Computed values

In the lab, Ga2AlN3 (alloy, P63mc) shows a band gap of 4.09 eV (film, photoluminescence peak).
Q: What does HSE06@PBE give for Ga2AlN3 in Cmc21 (-1.6% biaxial strain in the (001) plane)?
A: The calculated Eg (direct) is 4.072 eV.

Task: estimate the GW (G₀W₀@PBE) result for SnSiO4 in Cmmm (-1.6% strain applied along the [100] axis).
Answer: calculated Eg (direct) 4.309 eV

Task: estimate the PBE0@PBE result for a two-dimensional (2D) nanosheet of mercury(II) chloride.
Answer: calculated Eg (direct) 4.618 eV

Q: What does DFT-r2SCAN give for Sc2InHf2N5 in R-3m (external pressure of 3 GPa)?
A: The calculated Eg (direct) is 0.967 eV.

Q: What does PBE0@PBE give for LiLuO2 in R-3m?
A: The calculated Eg (direct) is 7.196 eV.

Task: estimate the GW (G₀W₀@PBE) result for GaAl2PAs2 in P3m1 (under biaxial strain of +1% in the (0001) plane).
Answer: calculated Eg (direct) 2.140 eV

Task: estimate the PBE+D3(BJ) result for Cd2Zr2P3Cl3 in C2/m (+2% strain applied along the [001] axis).
Answer: calculated Eg (direct) 0.812 eV

Q: What does DFT-HSE06 give for Ba2ZrTiO6 in P4/mmm?
A: The calculated Eg (direct) is 3.745 eV.

Q: What does PBE0@PBE give for wurtzite SiGe?
A: The calculated Eg (direct) is 1.693 eV.

Task: estimate the PBE0@PBE result for HfZr3Se8 in P-4m2 (external pressure of 2 GPa) (remark: doubtful: the step to a band edge, which was taken from another method's bands, may not hold here).
Answer: calculated Eg (direct) 1.870 eV

Measurements on unstrained HgGa2S4 (I-4) find a smallest direct gap of 2.85 eV (single crystal, 300 K, approximate, onset of direct transitions, Schottky barrier photosensitivity spectrum).
Task: estimate the DFT-PBEsol result for mercury thiogallate in I-4 (constrained to the MnGa2S4 lattice).
Answer: calculated Eg (direct) 1.656 eV

Task: estimate the DFT-PBEsol result for KInClBr in P4mm.
Answer: calculated Eg (direct) 2.725 eV

Task: estimate the DFT (LDA) result for Ba2TiSnO6 in P4/mmm (under biaxial strain of -1% in the (001) plane).
Answer: calculated Eg (direct) 1.734 eV

Measurements on SnS2 (P-3m1) at ambient pressure find a smallest direct gap of 2.88 eV (optical measurement).
Task: estimate the PBE+D3(BJ) result for 2H-tin(IV) sulfide in P-3m1 (external pressure of 1.5 GPa).
Answer: calculated Eg (direct) 1.628 eV

Task: estimate the HSEsol result for In2SiGeO7 in Cm.
Answer: calculated Eg (direct) 4.215 eV

Q: What does rSCAN give for Sc2InGaN4 in P4/mmm?
A: The calculated Eg (direct) is 1.088 eV.

Task: estimate the PW91 result for Na2Li3F5 in I4/mmm (under biaxial strain of +1.5% in the (001) plane).
Answer: calculated Eg (direct) 6.907 eV

Task: estimate the DFT-HSE06 result for GaAl4P5 in I-4m2.
Answer: calculated Eg (direct) 2.427 eV

Task: estimate the HSE06@PBE result for Al2TaNbO8 in Cm (ε_biax = -3% in the (001) plane, all other strains zero).
Answer: calculated Eg (direct) 5.273 eV

Task: estimate the DFT-PBEsol result for Rb2GeS3 in C2/m.
Answer: calculated Eg (direct) 2.254 eV

In experiments on unstrained GaS (P63/mmc), the smallest direct gap is 2.79 eV (powder, diffuse reflectance).
Q: What does HSE06@PBE give for 2H-gallium(II) sulfide (under biaxial strain of -0.75% in the (0001) plane)?
A: The calculated Eg (direct) is 2.751 eV.

Task: estimate the HSE06@PBE result for sodium germanate in Cmc21 (under biaxial strain of +0.75% in the (001) plane).
Answer: calculated Eg (direct) 5.026 eV

Q: What does DFT-PBEsol give for Rb2PtH4 in I4/mmm?
A: The calculated Eg (direct) is 2.604 eV.

Task: estimate the rev-vdW-DF2 result for W3MoTe8 in P-6m2 (under biaxial strain of +1.5% in the (0001) plane).
Answer: calculated Eg (direct) 0.774 eV

Task: estimate the DFT-HSE06 result for In2Ga3AlAs6 in Cm.
Answer: calculated Eg (direct) 1.026 eV

Q: What does DFT-HSE06 give for Pb5SnSe6 in P2/m (under biaxial strain of -0.8% in the (010) plane)?
A: The calculated Eg (direct) is 0.423 eV.

Task: estimate the DFT-PBE result for Ga5BAs6 in Cm.
Answer: calculated Eg (direct) 0.327 eV

Measurements on unstrained InAs (sphalerite, F-43m) find a band gap of 0.36 eV (at Γ).
Task: estimate the PBEsol0 result for cubic indium(III) arsenide in F-43m (under biaxial strain of -2% in the (001) plane).
Answer: calculated Eg (direct) 0.332 eV

Task: estimate the DFT-r2SCAN result for ScIn2AlO6 in R3 (under biaxial strain of +2.4% in the (0001) plane).
Answer: calculated Eg (direct) 3.293 eV

Task: estimate the DFT (LDA) result for PbSrSn2O6 in P-6m2 (external pressure of 6 GPa).
Answer: calculated Eg (direct) 2.612 eV

Task: estimate the DFT-r2SCAN result for InAlO3 in R32 (-3.6% biaxial strain in the (10-10) plane).
Answer: calculated Eg (direct) 3.391 eV

Task: estimate the HSE06@PBE result for InBN2 in P3m1 (external pressure of 4 GPa).
Answer: calculated Eg (direct) 1.892 eV